Within PBEsol, LiTaO<sub>3</sub> (lithium metatantalate) [R-3c] is found to have an elastic constant C33 of 283.6 GPa and an elastic constant C44 of 113.1 GPa.

Within PBEsol, ordered Sc<sub>0.5</sub>Al<sub>0.5</sub>N [R-3m] is found to have an elastic constant C33 of 525.9 GPa and an elastic constant C44 of 156.9 GPa.

TiCoAgAl [P4mm] was studied in PBE, where its elastic constant C33 equals 157.1 GPa, its elastic constant C44 equals 73.29 GPa, its Poisson's ratio (Hill average) equals 0.329, its longitudinal speed of sound in a polycrystal equals 5.309 km/s, its transverse speed of sound in a polycrystal equals 2.679 km/s and its elastic Debye temperature equals 365.8 K.

Within PBEsol, ordered ZnS<sub>0.5</sub>Se<sub>0.5</sub> [R3m] is found to have an elastic constant C33 of 129.6 GPa and an elastic constant C44 of 27.24 GPa.

wurtzite gallium(III) nitride [P6<sub>3</sub>mc] was studied in LDA, where its elastic constant C33 equals 402.5 GPa, its elastic constant C44 equals 94.66 GPa, its Poisson's ratio (Hill average) equals 0.264, its Vickers hardness (empirical estimate) equals 16.83 GPa, its longitudinal speed of sound in a polycrystal equals 7.488 km/s and its transverse speed of sound in a polycrystal equals 4.241 km/s. Experiment gives it a C33 of 398 GPa (single crystal, 300 K), a C44 of 105 GPa (298 K), a Poisson's ratio of 0.18 (single crystal, 298 K), a Knoop hardness of 10.8 GPa (wurtzite, 300 K), a longitudinal speed of sound of 8 km/s (wurtzite) and a transverse speed of sound of 4.444 km/s (single crystal, average of measured single-crystal elastic constants).

Within r2SCAN, S [P3221] is found to have an elastic constant C33 of 121.0 GPa, an elastic constant C44 of 4.29 GPa, a Poisson's ratio (Hill average) of 0.269, a longitudinal speed of sound in a polycrystal of 3.247 km/s, a transverse speed of sound in a polycrystal of 1.825 km/s and an elastic Debye temperature of 200.6 K. As measured, S (amorphous, glassy) has a Poisson's ratio of 0.379 (273 K). As measured, S (α, orthorhombic, Fddd) has a Debye temperature of 527 K (298 K).

Within vdW-DF-cx, ReSSe [P-3m1] is found to have an elastic constant C33 of 70.71 GPa, an elastic constant C44 of 16.34 GPa and a Poisson's ratio (Hill average) of 0.272.

Within PBE+D3(BJ), Sc<sub>2</sub>Te<sub>3</sub> (scandium sesquitelluride) [R-3m] is found to have an elastic constant C33 of 55.05 GPa, an elastic constant C44 of 18.25 GPa, a Poisson's ratio (Hill average) of 0.229, a longitudinal speed of sound in a polycrystal of 3.395 km/s, a transverse speed of sound in a polycrystal of 2.013 km/s and an elastic Debye temperature of 217.5 K.

Within PBE, InBP<sub>2</sub> [P-4m2] is found to have an elastic constant C33 of 192.3 GPa, an elastic constant C44 of 66.97 GPa, a Poisson's ratio (Hill average) of 0.253, a Vickers hardness (empirical estimate) of 8.275 GPa, a longitudinal speed of sound in a polycrystal of 6.205 km/s and a transverse speed of sound in a polycrystal of 3.566 km/s.

Ba<sub>2</sub>ScNbO<sub>6</sub> [P4/mmm] was studied in PBEsol, where its elastic constant C33 equals 269.6 GPa and its elastic constant C44 equals 87.23 GPa.

hcp ruthenium metal [P6<sub>3</sub>/mmc] was studied in PBEsol, where its elastic constant C33 equals 719.1 GPa, its elastic constant C44 equals 209.8 GPa, its Poisson's ratio (Hill average) equals 0.239, its longitudinal speed of sound in a polycrystal equals 7.143 km/s, its transverse speed of sound in a polycrystal equals 4.185 km/s and its elastic Debye temperature equals 583.0 K. In experiments on it, the C33 is 624.2 GPa (hcp, single crystal, 298 K), the C44 is 189.2 GPa (hexagonal, single crystal, 293 K, ultrasonic), the Poisson's ratio is 0.25 (hcp, 298 K, annealed), the longitudinal speed of sound is 6.78 km/s (single crystal, 295 K), the transverse speed of sound is 3.74 km/s (hcp) and the Debye temperature is 600 K (hexagonal).

Within PBE, Li<sub>2</sub>TaNbO<sub>6</sub> [P4/m] is found to have an elastic constant C33 of 468.7 GPa, an elastic constant C44 of 67.01 GPa, a Poisson's ratio (Hill average) of 0.225, a longitudinal speed of sound in a polycrystal of 7.125 km/s, a transverse speed of sound in a polycrystal of 4.245 km/s and an elastic Debye temperature of 618.5 K.

Within LDA, ordered Sc<sub>0.5</sub>In<sub>0.5</sub>N [P4/mmm] is found to have an elastic constant C33 of 335.2 GPa and an elastic constant C44 of 133.0 GPa.

Within PBEsol, InAl<sub>2</sub>P<sub>3</sub> [P3m1] (on the lattice of InAl2As3) is found to have an elastic constant C33 of 111.8 GPa, an elastic constant C44 of 34.31 GPa, a Poisson's ratio (Hill average) of 0.181, a longitudinal speed of sound in a polycrystal of 5.772 km/s, a transverse speed of sound in a polycrystal of 3.601 km/s and an elastic Debye temperature of 406.2 K.

Within r2SCAN+D3(BJ), ScCu2InO4 [P-3m1] is found to have an elastic constant C33 of 383.4 GPa, an elastic constant C44 of 18.59 GPa, a Poisson's ratio (Hill average) of 0.366, a longitudinal speed of sound in a polycrystal of 6.086 km/s, a transverse speed of sound in a polycrystal of 2.800 km/s and an elastic Debye temperature of 399.0 K.

Within rev-vdW-DF2, hexagonal boron nitride is found to have an elastic constant C33 of 36.21 GPa, an elastic constant C44 of 3.93 GPa and a Poisson's ratio (Hill average) of 0.226. In the lab, it shows a C33 of 27 GPa (hexagonal layered, inelastic x-ray scattering), a C44 of 6.2 GPa (hexagonal, Raman spectroscopy) and a Poisson's ratio of 0.2 (hexagonal (h-BN)).

BaNbPO<sub>2</sub> [P4/mmm] was studied in r2SCAN, where its elastic constant C33 equals 249.0 GPa, its elastic constant C44 equals 55.40 GPa, its Poisson's ratio (Hill average) equals 0.261, its longitudinal speed of sound in a polycrystal equals 6.445 km/s, its transverse speed of sound in a polycrystal equals 3.667 km/s and its elastic Debye temperature equals 469.3 K.

Within PBE, InAlO3 [R3m] is found to have an elastic constant C33 of 302.9 GPa, an elastic constant C44 of 101.4 GPa, a Poisson's ratio (Hill average) of 0.296, a longitudinal speed of sound in a polycrystal of 7.280 km/s, a transverse speed of sound in a polycrystal of 3.918 km/s and an elastic Debye temperature of 581.2 K.

2H beta-gallium(II) selenide was studied in r2SCAN+D3(BJ)-ATM, where its elastic constant C33 equals 30.63 GPa, its elastic constant C44 equals 7.86 GPa and its Poisson's ratio (Hill average) equals 0.242.

Lu<sub>2</sub>CuGa<sub>8</sub> [P4/mmm] was studied in PBE, where its elastic constant C33 equals 121.5 GPa, its elastic constant C44 equals 31.32 GPa, its Poisson's ratio (Hill average) equals 0.292, its longitudinal speed of sound in a polycrystal equals 3.789 km/s, its transverse speed of sound in a polycrystal equals 2.052 km/s and its elastic Debye temperature equals 258.8 K.

Within PBEsol, Li3As [P63/mmc] is found to have an elastic constant C33 of 93.67 GPa and an elastic constant C44 of 21.67 GPa.

wurtzite gallium(III) antimonide was studied in r2SCAN, where its elastic constant C33 equals 122.6 GPa, its elastic constant C44 equals 27.47 GPa, its Poisson's ratio (Hill average) equals 0.248, its Vickers hardness (empirical estimate) equals 4.906 GPa, its longitudinal speed of sound in a polycrystal equals 4.194 km/s and its transverse speed of sound in a polycrystal equals 2.426 km/s. Experimentally, GaSb (F-43m) has a longitudinal speed of sound of 4.3 km/s and a transverse speed of sound of 2.52 km/s. Experimentally, GaSb (sphalerite, F-43m) has a Poisson's ratio of 0.3 and a Knoop hardness of 4.48 GPa (varies by 0.27 GPa with indenter orientation).

LaSc2S4Br [P4/mmm] was studied in r2SCAN, where its elastic constant C33 equals 78.08 GPa, its elastic constant C44 equals 7.69 GPa, its Poisson's ratio (Hill average) equals 0.366, its longitudinal speed of sound in a polycrystal equals 5.081 km/s, its transverse speed of sound in a polycrystal equals 2.339 km/s and its elastic Debye temperature equals 253.8 K.

Within r2SCAN, chalcopyrite silver gallium diselenide is found to have an elastic constant C33 of 67.57 GPa, an elastic constant C44 of 15.28 GPa, a Poisson's ratio (Hill average) of 0.380, a longitudinal speed of sound in a polycrystal of 3.760 km/s, a transverse speed of sound in a polycrystal of 1.657 km/s and an elastic Debye temperature of 190.5 K. In the lab, AgGaSe2 (I-42d) shows a C33 of 70.7 GPa (inelastic neutron scattering), a C44 of 21.2 GPa (inelastic neutron scattering) and a Debye temperature of 156 K (chalcopyrite).

GeS (germanium(II) sulfide) [R3m] was studied in PBE, where its elastic constant C33 equals 35.21 GPa, its elastic constant C44 equals 36.44 GPa, its Poisson's ratio (Hill average) equals 0.207, its longitudinal speed of sound in a polycrystal equals 4.252 km/s, its transverse speed of sound in a polycrystal equals 2.584 km/s and its elastic Debye temperature equals 308.9 K.

Within PBE, Sn<sub>3</sub>N<sub>4</sub> (tin(IV) nitride) [P31c] is found to have an elastic constant C33 of 177.2 GPa and an elastic constant C44 of 42.52 GPa.

Within LDA, Ca<sub>2</sub>NF (calcium nitride fluoride) [P-3m1] is found to have an elastic constant C33 of 183.8 GPa and an elastic constant C44 of 12.98 GPa.

Within LDA, CdZn<sub>5</sub>S<sub>6</sub> [P3m1] is found to have an elastic constant C33 of 158.1 GPa and an elastic constant C44 of 26.40 GPa.

Within PBE, Al<sub>3</sub>AsSb<sub>2</sub> [P3m1] is found to have an elastic constant C33 of 115.7 GPa, an elastic constant C44 of 24.96 GPa, a Poisson's ratio (Hill average) of 0.260, a Vickers hardness (empirical estimate) of 4.614 GPa, a longitudinal speed of sound in a polycrystal of 4.882 km/s and a transverse speed of sound in a polycrystal of 2.780 km/s.

LiYS2 [R-3m] (on the lattice of LiScS2) was studied in PBEsol, where its elastic constant C33 equals 126.5 GPa, its elastic constant C44 equals 44.39 GPa, its Poisson's ratio (Hill average) equals 0.270, its longitudinal speed of sound in a polycrystal equals 6.282 km/s, its transverse speed of sound in a polycrystal equals 3.527 km/s and its elastic Debye temperature equals 451.9 K.

Within PBEsol, ScAl3O6 [R-3] (on the lattice of GaAl3O6) is found to have an elastic constant C33 of 356.9 GPa and an elastic constant C44 of 102.7 GPa.

α-cristobalite silicon dioxide was studied in PBEsol, where its elastic constant C33 equals 45.88 GPa, its elastic constant C44 equals 63.55 GPa, its Poisson's ratio (Hill average) equals -0.029, its longitudinal speed of sound in a polycrystal equals 5.180 km/s, its transverse speed of sound in a polycrystal equals 3.715 km/s and its elastic Debye temperature equals 512.6 K. When it is measured, the C33 is 42.4 GPa (Brillouin scattering), the C44 is 67.2 GPa (single crystal, Brillouin scattering), the Poisson's ratio is -0.16 (α-cristobalite, average over directions) and the Debye temperature is 475 K (cristobalite, low-temperature limit). When SiO2 (amorphous, fused quartz) is measured, the transverse speed of sound is 3764 m/s. When SiO2 (phase not stated) is measured, the longitudinal speed of sound is 5.9 km/s (ceramic, density 2.63 g/cm3, plate impact tests).